First-principles data

Calculations on Rb6Ni2O5 [P42/mnm] with PBE+U yield a largest spin moment on one atom of 1.600 μB.
With revPBE, we obtain for TaO2F [P4/mmm] (remark: doubtful) a hole mass (harmonic mean over directions) of 1.817 m_e.
With HSE06@PBE, we obtain for GaAl3P2As2 [Pm] (+0.8% uniaxial strain along [001]) a computed band gap of 2.01 eV.
Calculations on open-framework Si (Si24) with GGA-PBE yield a volume of 22.0 Å³ per atom. Experimentally, Si (Fd-3m) has a volume of 20.02 Å³/atom (diffraction).
With GGA-PBE, we obtain for HfVO4 [Cmmm] (+1.6% uniaxial strain along [100]) a density of states within about 0.2 eV of the Fermi level of 0.571 states/eV per atom, a spin polarisation near the Fermi level of 100 %, a largest spin moment on one atom of 1.052 μB, an energy relative to the unstrained cell of 3.216 meV/atom and a uniaxial stress, positive in tension of 4.761 GPa.
With r2SCAN+D3(BJ), we obtain for Hf2ZrS3Se3 [P3m1] ((0001) in-plane biaxial strain of -0.75%) a volume of 23.5 Å³ per atom.
Calculations on SrNiF4 [Cmc21] with PBE+U yield a largest spin moment on one atom of 1.830 μB.
With PBE+D3(BJ), we obtain for ZrV2SSe5 [P3m1] a density of states within about 0.2 eV of the Fermi level of 0.429 states/eV per atom, a spin polarisation near the Fermi level of 45.05 % and a largest spin moment on one atom of 1.064 μB.